DFT results

KMgBO3 in P213, cubic by HSE06, without spin-orbit coupling -> calculated bandgap of the photodiode absorber 6.23 eV
MgCr2Se4 in C2/m, monoclinic by r2SCAN meta-GGA (remark: the magnetic order is undecided) -> maximum local magnetic moment 2.92 Bohr magnetons, net magnetization 0.48 T, energetic preference for ferromagnetism over the lowest-lying alternative ordering 0.0 meV per magnetic atom
Zr6P2N in P-62m by r2SCAN meta-GGA -> average interband ε_2 from 800 to 2500 nm 40.7, spectrally averaged (700–1350 nm) volume-normalised absorption of a small nanosphere in water 4.3 μm² per μm³, spectrally averaged (400–700 nm) volume-normalised absorption of a small nanosphere in water 14.6 μm² per μm³
Gd3AuO6 in P-1, triclinic by r2SCAN meta-GGA -> average volume per atom 14.1 Å³ per atom [measured: volume = 14.15 Å³/atom (diffraction)]
Ti2MnBe in Fm-3m, cubic, (331) face, no spin by r2SCAN meta-GGA -> electron work function 3.97 eV
Hf2TaGe2 in P4/mbm, tetragonal by r2SCAN meta-GGA -> magnetic moment 0.00 Bohr magnetons per atom
SrNb2O4 in Pbcm, orthorhombic by r2SCAN meta-GGA -> mass density 5.97 g/cc, formation energy with respect to competing phases -28 meV per atom, cohesive energy per atom 6.61 eV atom⁻¹
Mg4ZnO5 in C2/m, monoclinic by r2SCAN meta-GGA -> r2SCAN high-frequency relative permittivity 3.28
MgSc2S3 in P-3m1, trigonal by linear response in r2SCAN -> electron-phonon coupling strength 0.57
chalcopyrite MgSnAs2, (110) face by r2SCAN+rVV10 -> specific surface energy 0.77 J/m^2
MgAl2 in Fd-3m, spin-orbit: if heavy by anisotropic Eliashberg theory in r2SCAN -> anisotropic Eliashberg T_c (r2SCAN, with any spin-orbit correction) 0.6 K
Gd3CuO6 in P-1, triclinic, element: Gd by a learned potential, harmonic, on a structure that the potential relaxed and DFT didn't -> minimum optical mode frequency at Γ from a machine-learning force field (MLFF, imaginary modes negative) 76 cm^-1, highest Γ-point phonon frequency without LO-TO splitting (machine-learning potential) 616 cm^-1, minimum phonon frequency over cell-doubling q-points with a machine-learned interatomic potential (negative values denote imaginary frequencies) -33 cm^-1, frequency of the most unstable phonon mode with a machine-learned interatomic potential (negative, or 0 if all modes are stable) -33 cm^-1, maximum phonon frequency (machine-learning potential) 636 cm^-1
AlSiCN in P3m1, temperature: 300, mass of: Si, mass: 73.0 by Boltzmann equation in r2SCAN, with Si's mass set to 73 -> off-diagonal share of the phonon thermal conductivity at room temperature from r2SCAN Boltzmann transport with one atomic species assigned a different mass 0.03 %, r2SCAN BTE 4ph share of heat-carrying phonon scattering at room temperature with mass substitution on one element 1.6 %, mean free path Λ_50 at which the normalized cumulative κ_lat reaches 0.5 (r²SCAN BTE, one element's mass modified, T = 300 K) 546.3 nm, r2SCAN phonon thermal conductivity in the a direction at room temperature from Boltzmann transport theory with one element's mass artificially altered 289.71 W/mK, κ_l,b (300 K, BTE, r2SCAN, mass substitution on one element) 289.71 W/mK, κ_L along c at room temperature (r2SCAN BTE, mass of one atomic species changed) 174.68 W/mK
Co in Fm-3m by OFR2 -> formation energy per atom 0.01 eV atom⁻¹ [measured: formation enthalpy = 0.11 kcal/mol, or 0.00477 eV/atom (β, fcc, 298 K, relative to hexagonal α-Co)]
Zr4Ga3Ge in Pmm2, orthorhombic by r2SCAN meta-GGA -> average volume per atom 19.1 Å³ per atom
Ag2BeSiS4 in Pc, monoclinic, (011) face by r2SCAN+rVV10 -> specific surface energy 0.48 J/m^2
SrZrP2 in R-3m, rhombohedral by r2SCAN meta-GGA -> Λ_50 at room temperature (phonon BTE, r2SCAN) 28.3 nm, Γ_4ph/Γ_total of heat-carrying phonons at room temperature (r2SCAN, BTE) 6.1 %, increase in κ_L from natural abundance to isotopically pure at room temperature in r2SCAN 2.4 %
Cd4ZnTe5 in I-4, tetragonal, (210) face by r2SCAN meta-GGA -> ionization potential (IP) 5.50 eV
Cs12Rb3Au4 in Im-3m, cubic, (100) face by r2SCAN meta-GGA -> specific surface energy 0.09 J/m^2
Ge3SiO8 in P3221, (10-10) surface by r2SCAN meta-GGA (remark: perhaps lowered by a distortion) -> specific surface energy 1.55 J/m^2
CaS in F-43m, cubic by r2SCAN meta-GGA -> calculated bandgap energy 4.14 eV [measured: CaS (Fm-3m): band gap = 4.4 eV (indirect)]
CdAl12O19 in P63/mmc, hexagonal by r2SCAN+rVV10 -> calculated bandgap energy 2.76 eV
NaLuS2 in R-3m, rhombohedral by HSE06 hybrid DFT -> formation energy per atom -2.01 eV atom⁻¹
BaGdPd2P2 in P63/mmc by r2SCAN meta-GGA (remark: the magnetic order is undecided) -> magnetic moment 0.00 Bohr magnetons per atom